{"formula": "Hf2VS4", "sg": "C2/m", "xc": "r2SCAN meta-GGA", "shear modulus μ [GPa]": 57.0, "elastic modulus [GPa]": 140, "lateral contraction ratio ν": 0.23, "theoretical density [g cm⁻³]": 6.82, "B [GPa]": 86.7, "universal anisotropic index": 0.40}
{"formula": "C14H12CoF2O6", "sg": "P21/c", "xc": "r2SCAN+rVV10", "shear modulus μ [GPa]": 7.3, "elastic modulus [GPa]": 19.3, "lateral contraction ratio ν": 0.33, "theoretical density [g cm⁻³]": 1.83, "B [GPa]": 16.4, "universal anisotropic index": 2.7}
{"formula": "AuF2", "sg": "Cmce", "xc": "r2SCAN+rVV10", "shear modulus μ [GPa]": 14.7, "elastic modulus [GPa]": 40.3, "lateral contraction ratio ν": 0.37, "theoretical density [g cm⁻³]": 8.77, "B [GPa]": 45.3, "universal anisotropic index": 2.0}
{"formula": "SrCa2Ni", "sg": "C2/m", "xc": "r2SCAN meta-GGA", "shear modulus μ [GPa]": 10.8, "elastic modulus [GPa]": 27.7, "lateral contraction ratio ν": 0.28, "theoretical density [g cm⁻³]": 2.77, "B [GPa]": 20.2, "universal anisotropic index": 0.57}
{"formula": "CaMg2(PO4)2", "sg": "P-3", "xc": "r2SCAN meta-GGA", "shear modulus μ [GPa]": 32.6, "elastic modulus [GPa]": 87.3, "lateral contraction ratio ν": 0.34, "theoretical density [g cm⁻³]": 2.66, "B [GPa]": 90.1, "universal anisotropic index": 0.43}
{"formula": "CdSnBi2", "sg": "I-42d", "xc": "r2SCAN+rVV10", "shear modulus μ [GPa]": 14.1, "elastic modulus [GPa]": 37.3, "lateral contraction ratio ν": 0.33, "theoretical density [g cm⁻³]": 7.18, "B [GPa]": 36.1, "universal anisotropic index": 0.93}
{"formula": "TaNbPd4", "sg": "Pmmm", "xc": "r2SCAN meta-GGA", "shear modulus μ [GPa]": 78.3, "elastic modulus [GPa]": 210, "lateral contraction ratio ν": 0.34, "theoretical density [g cm⁻³]": 12.4, "B [GPa]": 216, "universal anisotropic index": 1.5}
{"formula": "CsCoCl3·2H2O", "sg": "Pcca", "xc": "r2SCAN+U", "shear modulus μ [GPa]": 9.6, "elastic modulus [GPa]": 24.9, "lateral contraction ratio ν": 0.30, "theoretical density [g cm⁻³]": 3.04, "B [GPa]": 19.6, "universal anisotropic index": 1.2}
{"formula": "La4Ti3O12", "sg": "R-3", "xc": "r2SCAN meta-GGA", "shear modulus μ [GPa]": 78.0, "elastic modulus [GPa]": 202, "lateral contraction ratio ν": 0.30, "theoretical density [g cm⁻³]": 6.32, "B [GPa]": 163, "universal anisotropic index": 0.45}
{"formula": "Ba2Cu2CrF12", "sg": "P-1", "xc": "r2SCAN+U", "shear modulus μ [GPa]": 29.3, "elastic modulus [GPa]": 76.7, "lateral contraction ratio ν": 0.31, "theoretical density [g cm⁻³]": 5.06, "B [GPa]": 66.1, "universal anisotropic index": 0.46}
{"formula": "Mn4SiAsP2", "sg": "Pmm2", "xc": "r2SCAN meta-GGA", "shear modulus μ [GPa]": 68.5, "elastic modulus [GPa]": 162, "lateral contraction ratio ν": 0.19, "theoretical density [g cm⁻³]": 5.38, "B [GPa]": 85.2, "universal anisotropic index": 0.46}
{"formula": "NaSi3BO8", "sg": "P-1", "observed": "density 2.77 g/cm³ (reedmergnerite, from X-ray cell), bulk modulus 68.7 GPa (triclinic feldspar, B ordered in T1o, high-pressure powder X-ray diffraction)", "xc": "r2SCAN meta-GGA", "shear modulus μ [GPa]": 50.5, "elastic modulus [GPa]": 124, "lateral contraction ratio ν": 0.23, "theoretical density [g cm⁻³]": 2.78, "B [GPa]": 70.4, "universal anisotropic index": 1.2}
{"formula": "V5Ir4Pt", "sg": "P4/mmm", "xc": "r2SCAN meta-GGA", "shear modulus μ [GPa]": 126, "elastic modulus [GPa]": 329, "lateral contraction ratio ν": 0.30, "theoretical density [g cm⁻³]": 14.7, "B [GPa]": 274, "universal anisotropic index": 0.79}
{"formula": "La3Si5", "sg": "P-62c", "xc": "r2SCAN meta-GGA", "shear modulus μ [GPa]": 54.8, "elastic modulus [GPa]": 133, "lateral contraction ratio ν": 0.21, "theoretical density [g cm⁻³]": 4.90, "B [GPa]": 76.5, "universal anisotropic index": 0.15}
{"formula": "CaZnIn3", "sg": "I4mm", "xc": "r2SCAN meta-GGA", "shear modulus μ [GPa]": 28.0, "elastic modulus [GPa]": 70.9, "lateral contraction ratio ν": 0.26, "theoretical density [g cm⁻³]": 6.04, "B [GPa]": 49.9, "universal anisotropic index": 0.23}
{"formula": "SrMnAl3", "sg": "Pm-3m", "xc": "r2SCAN meta-GGA", "shear modulus μ [GPa]": 41.4, "elastic modulus [GPa]": 99.2, "lateral contraction ratio ν": 0.20, "theoretical density [g cm⁻³]": 3.52, "B [GPa]": 54.7, "universal anisotropic index": 3.0}
{"formula": "NaCu(SO4)F", "sg": "C2/c", "xc": "r2SCAN meta-GGA", "shear modulus μ [GPa]": 26.2, "elastic modulus [GPa]": 67.9, "lateral contraction ratio ν": 0.30, "theoretical density [g cm⁻³]": 3.59, "B [GPa]": 51.2, "universal anisotropic index": 1.6}
{"formula": "BaZnSiS4", "sg": "Fdd2", "xc": "r2SCAN+rVV10", "shear modulus μ [GPa]": 20.1, "elastic modulus [GPa]": 52.1, "lateral contraction ratio ν": 0.29, "theoretical density [g cm⁻³]": 3.47, "B [GPa]": 41.6, "universal anisotropic index": 0.62}
{"formula": "SnNb2O6", "sg": "C2/c", "xc": "r2SCAN meta-GGA", "shear modulus μ [GPa]": 58.8, "elastic modulus [GPa]": 150, "lateral contraction ratio ν": 0.28, "theoretical density [g cm⁻³]": 5.67, "B [GPa]": 107, "universal anisotropic index": 0.52}
{"formula": "Mg3Si2As4", "sg": "C2/c", "xc": "r2SCAN meta-GGA", "shear modulus μ [GPa]": 33.0, "elastic modulus [GPa]": 83.2, "lateral contraction ratio ν": 0.26, "theoretical density [g cm⁻³]": 3.87, "B [GPa]": 57.6, "universal anisotropic index": 0.68}
{"formula": "Y2BiSe", "sg": "R-3m", "xc": "r2SCAN+rVV10", "shear modulus μ [GPa]": 42.7, "elastic modulus [GPa]": 107, "lateral contraction ratio ν": 0.25, "theoretical density [g cm⁻³]": 7.09, "B [GPa]": 71.3, "universal anisotropic index": 1.3}
{"formula": "Sr2ScHfAs4", "sg": "P2/m", "xc": "r2SCAN+rVV10", "shear modulus μ [GPa]": 37.7, "elastic modulus [GPa]": 96.0, "lateral contraction ratio ν": 0.27, "theoretical density [g cm⁻³]": 5.87, "B [GPa]": 70.0, "universal anisotropic index": 1.6}
{"formula": "Zr6MnIn2", "sg": "P-62m", "xc": "r2SCAN meta-GGA", "shear modulus μ [GPa]": 42.2, "elastic modulus [GPa]": 109, "lateral contraction ratio ν": 0.29, "theoretical density [g cm⁻³]": 6.93, "B [GPa]": 88.2, "universal anisotropic index": 0.15}
{"formula": "Zr4AgAuN2", "sg": "Amm2", "xc": "r2SCAN meta-GGA", "shear modulus μ [GPa]": 77.3, "elastic modulus [GPa]": 200, "lateral contraction ratio ν": 0.30, "theoretical density [g cm⁻³]": 8.99, "B [GPa]": 164, "universal anisotropic index": 0.73}